First-principles data

At the DFT-PBE level, hexagonal Fe1 Ni1 (space group No. 187) shows a cell volume per atom of 11 Å^3/atom. Experiment gives Fe1 Ni1 (P4/mmm) a volume of 11.49 Å³/atom (diffraction).
According to DFT-r2SCAN, rhombohedral C2 Cd1 O6 Zn1 (space group No. 148) has a ΔH_f of -1.6 eV atom⁻¹.
According to DFT-PBEsol, α-magnesium antimonide (-0.8% [0001] uniaxial strain) (remark: without LO-TO splitting) has a top zone-centre optical mode of 247 cm-1.
According to GW (G0W0 from PBE), cubic strontium hydride fluoride (space group No. 216) has a computed direct band gap of 7.579 eV.
At the DFT (LDA) level, orthorhombic tin(II) sulfide (space group No. 64) shows a computed band-gap energy of 0.6 eV. In experiments on SnS (Pnma), the band gap is 1.1 eV.
According to DFT-PBEsol, tetragonal ordered Hf0.5Zr0.5O2 (space group No. 88) (+2.4% [001] uniaxial strain) (remark: doubtful) has a reciprocal of the direction-averaged inverse hole effective mass of 1.216 m_e.
According to DFT-PBE, tetragonal gallium orthophosphate (space group No. 82) (constrained to the AlPO4 lattice) has a single-crystal elastic constant C33 of 51.29 GPa, a single-crystal elastic constant C44 of 20.39 GPa, a Poisson's ratio (Hill) of 0.179, a longitudinal wave velocity of the polycrystalline aggregate of 4.242 km s⁻¹, a transverse acoustic velocity v_T in polycrystalline form of 2.652 km s⁻¹ and an elastic-constant Debye temperature T_D of 344.2 K.
According to vdW-DF-cx, a sheet of Ga2SeS (remark: doubtful) has an E_vac − E_CBM of 4.0 eV.
According to DFT-PBEsol, VPt3 (space group Pm-3m) has a D(E) averaged from about 0.2 eV below to about 0.2 eV above E_F of 1.067 states/eV per atom, a DOS spin polarization near E_F of 74.37 % and a max. atomic spin moment m_s of 1.390 Bohr magnetons. Experiment gives VPt3 (phase not stated) an ordered moment of 1 μB (for V, 1.7 K, atomically ordered).
At the DFT-PBEsol level, monoclinic ordered NiP0.5As0.5 (space group No. 12) (at 8 GPa) shows a largest Ni–ligand distance in the first coordination shell of 2.541 Å and a volume strain ε_V of -4.234 %.
At the DFT-PBEsol level, a sheet of NbSe2 (-2.4% biaxial strain in its plane) shows a lowest zone-centre optic mode frequency (negative when imaginary) of 132.0 cm-1.
At the DFT (LDA) level, hexagonal Hf1 Se1 Te1 (space group No. 187) (biaxially strained by -0.5% in the (0001) plane) shows a cell volume per atom of 25 Å^3/atom.